{"compound": "ordered Ta₀.₂₅Nb₀.₇₅C", "space_group": "No. 139", "method": "HSE", "ΔHf [eV/atom]": -0.72}
{"compound": "Cu3Au-type NbIr₃", "method": "WC", "mean atomic volume [Å3/atom]": 14.7, "experimental value": "volume = 14.72 Å³/atom (diffraction)"}
{"compound": "Ga2Al3N3P2", "space_group": "R3m", "system": "at 7.5 GPa", "method": "HSE", "mean atomic volume [Å3/atom]": 13.5}
{"compound": "β-molybdenum monoboride", "space_group": "No. 63", "method": "DFT-LDA", "mean atomic volume [Å3/atom]": 10.0, "experimental value": "MoB (I41/amd): volume = 10.23 Å³/atom (diffraction)"}
{"compound": "SrCaTi₂N₄", "space_group": "No. 99", "method": "HLE17", "hole effective mass (harmonic mean over directions) [m_e]": 0.516}
{"compound": "WNbMo6", "space_group": "Amm2", "method": "GGA-PBEsol", "elastic Debye temperature θD [K]": 426.4}
{"compound": "ZrIr₂As₂", "space_group": "No. 139", "method": "r²SCAN", "average DOS within approximately ±0.2 eV of the Fermi level [states/eV per atom]": 0.403}
{"compound": "AgHfVO₅", "space_group": "No. 15", "method": "GGA-PBEsol", "lattice parameter a [angstrom]": 7.764, "lattice parameter b [angstrom]": 8.612, "lattice constant c [angstrom]": 7.807, "calculated density [g cm⁻³]": 5.960, "nearest-neighbor distance averaged over all atoms [angstrom]": 1.847, "cell angle beta (conventional cell) [degrees]": 117.0}
{"compound": "ordered Ga₀.₆Al₀.₄N", "space_group": "No. 119", "system": "at 6 gigapascals", "method": "mBEEF", "mean atomic volume [Å3/atom]": 10.6}
{"compound": "SnPbGe4S2Te4", "space_group": "Cm", "system": "-1.5% biaxial strain in the (001) plane", "method": "PET-OMAD-S (machine-learned potential)", "energy relative to the unstrained structure [meV per atom]": 1.777, "average in-plane stress (tensile positive) [GPa]": -0.732}
{"compound": "Pb₂Ti₃O₈", "space_group": "No. 12", "method": "r²SCAN", "lattice parameter a [angstrom]": 12.41, "lattice parameter b [angstrom]": 6.006, "lattice constant c [angstrom]": 5.145, "calculated density [g cm⁻³]": 6.310, "nearest-neighbor distance averaged over all atoms [angstrom]": 1.998, "cell angle beta (conventional cell) [degrees]": 109.7}
{"compound": "α-hafnium metal", "method": "TPSS", "average DOS within approximately ±0.2 eV of the Fermi level [states/eV per atom]": 0.785, "average band velocity magnitude at EF [10⁵ m/s]": 4.021, "Drude ħω_p (rms average over x, y and z) [eV]": 4.221, "ħω_p,ab [eV]": 4.131, "bare c-axis plasma frequency ωp,c [eV]": 4.394, "direction-averaged resistivity scaling figure of merit (ρ0λ) [10⁻¹⁶ Ω m²]": 13.71}
{"compound": "Ca2SbI", "space_group": "R-3m", "method": "revTPSS", "electron effective mass [m_e]": 0.39}
{"compound": "Sr₂Mg₂SiGe", "space_group": "No. 99", "method": "PET-OMAD-S (machine-learned potential)", "mean atomic volume [Å3/atom]": 25.3}
{"compound": "Ba₃NAs", "space_group": "No. 194", "method": "r²SCAN", "hole effective mass (harmonic mean over directions) [m_e]": 0.299}
{"compound": "LiCdBi", "space_group": "No. 216", "method": "PET-OMAD-S (machine-learned potential)", "remark": "without LO-TO splitting", "maximum zone-center phonon frequency (no LO-TO splitting) [cm⁻¹]": 219}